Simulation summary

According to HSEsol, tistarite (Ti₂O₃) has a ΔE_f of -3.15 eV atom⁻¹. Measurements on Ti2O3 (R-3c) find a formation enthalpy of -367 kcal/mol (corundum).
At the r2SCANh level, tetragonal FeNiMg₆O₈ (I4/mmm, No. 139) shows a ΔE_f of -2.62 eV atom⁻¹.
According to DFT (LDA), Zr2IrAu2Zn (Amm2) has a ΔE_f of -0.63 eV atom⁻¹.
At the DFT (r2SCAN) level, hexagonal W₃AlN₆ (P6₃/mcm, No. 193) shows a ΔE_f of -0.46 eV atom⁻¹.
According to r2SCAN+U, CrLiSi₂O₆ pyroxene (P2₁/c, No. 14) has a ΔE_f of -2.85 eV atom⁻¹.
At the r2SCAN+rVV10 level, orthorhombic TlPSeS₂ (Immm, No. 71) shows a ΔE_f of -0.36 eV atom⁻¹.
At the HSEsol level, LiCuO (I4/mmm) shows a ΔE_f of -1.28 eV atom⁻¹. In the lab, it shows a formation enthalpy of -391.1 kJ/mol (powder, 298 K, HCl solution calorimetry at room temperature).
At the DFT (r2SCAN) level, monoclinic Zr₃O (C2/m, No. 12) shows a ΔE_f of -1.41 eV atom⁻¹.
At the DFT (r2SCAN) level, orthorhombic IrPd₂SbTe₂ (Pnma, No. 62) shows a ΔE_f of -0.31 eV atom⁻¹.
At the DFT (r2SCAN) level, tetragonal GaPd₂Mg (P4/mmm, No. 123) shows a ΔE_f of -0.68 eV atom⁻¹.
At the r2SCAN+U level, sarcopside-type Ni₃P₂O₈ shows a ΔE_f of -2.00 eV atom⁻¹.
According to DFT (r2SCAN), Cr3Si5B (Pmmm) has a ΔE_f of -0.26 eV atom⁻¹.
At the hybrid DFT (HSE06) level, orthorhombic LaInO3 (Pnma) shows a ΔE_f of -2.60 eV atom⁻¹.
According to r2SCAN+rVV10, hexagonal BeNaP (P6₃/mmc, No. 194) has a ΔE_f of -0.58 eV atom⁻¹.
According to DFT (r2SCAN), RuPd (R-3m) has a ΔE_f of 0.06 eV atom⁻¹.
According to r2SCAN+U, triclinic LiNd₃CuHfS₄O₂₈Te₄ (P1, No. 1) has a ΔE_f of -2.12 eV atom⁻¹.
At the r2SCANh level, pyrochlore V₂Lu₂O₇ (Fd3̄m, No. 227) shows a ΔE_f of -3.28 eV atom⁻¹.
According to DFT (r2SCAN), LuScC (C2/m) has a ΔE_f of -0.53 eV atom⁻¹.
According to DFT (r2SCAN), TiIr (Cmcm) has a ΔE_f of -0.95 eV atom⁻¹.
At the DFT (r2SCAN) level, monoclinic V₂₁C₂₀H (C2/m, No. 12) shows a ΔE_f of -0.55 eV atom⁻¹.
At the DFT (r2SCAN) level, orthorhombic LuO₂H (Pnma, No. 62) shows a ΔE_f of -2.77 eV atom⁻¹.
According to DFT (r2SCAN), Zn5InGaO8 (P2/m) has a ΔE_f of -1.75 eV atom⁻¹.
According to hybrid DFT (HSE06), tetragonal HfAu₂BeTe₄ (P4̄2m, No. 111) has a ΔE_f of -0.51 eV atom⁻¹.
At the r2SCAN+rVV10 level, hexagonal ordered AcSb₀.₅As₀.₅ (P6₃/mmc, No. 194) shows a ΔE_f of -1.55 eV atom⁻¹.
At the r2SCAN+U level, tetragonal MoO₃ (P4bm, No. 100) shows a ΔE_f of -1.87 eV atom⁻¹. As measured, MoO3 (phase not stated) has a formation enthalpy of -745.6 kJ/mol (298 K, nonstoichiometric compound).
At the DFT (r2SCAN) level, tetragonal Co₂EuB₂ (I4/mmm, No. 139) shows a ΔE_f of -0.37 eV atom⁻¹.
According to DFT (PBEsol), monoclinic Al₂BaSi₂O₈ (C2/c, No. 15) has a ΔE_f of -3.06 eV atom⁻¹. Experiment gives Al2BaSi2O8 (phase not stated) a formation enthalpy of -4222.1 kJ/mol (298 K).
According to r2SCAN+rVV10, Ga4Te3Se (P63/mmc) has a ΔE_f of -0.47 eV atom⁻¹.
At the DFT (r2SCAN) level, hexagonal GaY₃N₂ (P6₃/mmc, No. 194) shows a ΔE_f of -1.44 eV atom⁻¹.
At the DFT (r2SCAN) level, K2MgAu9 (Pmm2) shows a ΔE_f of -0.30 eV atom⁻¹.
At the DFT (r2SCAN) level, RhCuBe2 (P4/mmm) shows a ΔE_f of -0.43 eV atom⁻¹.
At the DFT (r2SCAN) level, monoclinic RhZnLa₂O₆ (P2₁/c, No. 14) shows a ΔE_f of -2.50 eV atom⁻¹.